DFT results

r2SCAN gives SnIn2Au2 [P6_3/mmc] a rigidity modulus of 21 GPa and a tensile modulus of 59 GPa.

r2SCAN+rVV10 gives CdAcSbSe [Pmmn] a rigidity modulus of 24 GPa and a tensile modulus of 62 GPa.

r2SCAN gives PdOsRe3Ti5 [P4/mmm] a rigidity modulus of 95 GPa and a tensile modulus of 250 GPa.

r2SCAN gives Sc2Ga5RhO12 [P-1] a rigidity modulus of 73 GPa and a tensile modulus of 193 GPa.

r2SCAN+rVV10 gives BC18OF15 [P-1] a rigidity modulus of 5 GPa and a tensile modulus of 12 GPa.

r2SCAN gives silver aluminium oxide [P6_3/mmc] a rigidity modulus of 64 GPa and a tensile modulus of 171 GPa.

In experiments on MgO (Fm-3m), the shear modulus is 130.3 GPa (periclase, 298 K) and the Young's modulus is 332 GPa (Kodak Irtran 5). r2SCAN+rVV10 predicts that magnesium monoxide has a rigidity modulus of 138 GPa and a tensile modulus of 326 GPa.

r2SCAN+U gives chromium(III) tetraphosphate [P2_1/c] a rigidity modulus of 58 GPa and a tensile modulus of 136 GPa.

r2SCAN+rVV10 predicts that YIn30MoSe40S8 [P1] has a rigidity modulus of 23 GPa and a tensile modulus of 59 GPa.

r2SCAN+rVV10 predicts that TiTl2O5 [Pnma] has a rigidity modulus of 57 GPa and a tensile modulus of 153 GPa.

r2SCAN gives GaScO3 [P6_3cm] a rigidity modulus of 92 GPa and a tensile modulus of 239 GPa.

PBEsol predicts that Bi7PmLa7IO32 [P1] has a rigidity modulus of 41 GPa and a tensile modulus of 109 GPa.

r2SCAN gives GdTlSe2 [Fd-3m] a rigidity modulus of 25 GPa and a tensile modulus of 63 GPa.

r2SCAN gives AlMnSi [P4/nmm] a rigidity modulus of 82 GPa and a tensile modulus of 204 GPa.

r2SCAN predicts that TiSi15C16 [P3m1] has a rigidity modulus of 178 GPa and a tensile modulus of 422 GPa.

r2SCAN predicts that MnKS2 [P-1] has a rigidity modulus of 13 GPa and a tensile modulus of 35 GPa.

r2SCAN+U gives AlBe4CuO6 [P6_3/mmc] a rigidity modulus of 126 GPa and a tensile modulus of 315 GPa.

r2SCAN predicts that La3PTe2 [Immm] has a rigidity modulus of 33 GPa and a tensile modulus of 84 GPa.

PBEsol gives Zr2Y2LuCsN6 [P-3m1] a rigidity modulus of 87 GPa and a tensile modulus of 219 GPa.

r2SCAN predicts that Ga4PtCsGe2 [P4/mmm] has a rigidity modulus of 19 GPa and a tensile modulus of 49 GPa.

In the lab, CuInSe2 (I-42d) shows a shear modulus of 21.81 GPa (polycrystal, 295 K, from pulse-echo speeds of sound). In the lab, CuInSe2 (chalcopyrite, I-42d) shows a Young's modulus of 68.8 GPa (ultrasound). r2SCAN+rVV10 predicts that copper indium selenide [P2/m] has a rigidity modulus of 15 GPa and a tensile modulus of 39 GPa.

r2SCAN gives CaZrP2O8 [I-4m2] a rigidity modulus of 75 GPa and a tensile modulus of 194 GPa.

r2SCAN gives Tc2SnBr6 [P3] a rigidity modulus of 5 GPa and a tensile modulus of 15 GPa.

r2SCAN gives TcMoW2TaO15 [P-1] a rigidity modulus of 21 GPa and a tensile modulus of 48 GPa.

r2SCAN+rVV10 gives Ba2CuHfPO3 [P4/nmm] a rigidity modulus of 64 GPa and a tensile modulus of 161 GPa.

r2SCAN+rVV10 predicts that PdGe4O4 [F-43m] has a rigidity modulus of 17 GPa and a tensile modulus of 45 GPa.

r2SCAN predicts that Pd15CaNa4 [P4/mmm] has a rigidity modulus of 37 GPa and a tensile modulus of 100 GPa.

r2SCAN+rVV10 predicts that niobium oxide tribromide [P-42_1m] has a rigidity modulus of 11 GPa and a tensile modulus of 28 GPa.

r2SCAN predicts that ReW5Si12 [Cmme] has a rigidity modulus of 191 GPa and a tensile modulus of 452 GPa.

r2SCAN gives P-copper tungsten sulfide a rigidity modulus of 14 GPa and a tensile modulus of 35 GPa.

r2SCAN+rVV10 predicts that AlMg2LiTeSe3 [R-3m] has a rigidity modulus of 20 GPa and a tensile modulus of 51 GPa.

r2SCAN predicts that ZrHf3C4 [R-3m] has a rigidity modulus of 189 GPa and a tensile modulus of 449 GPa.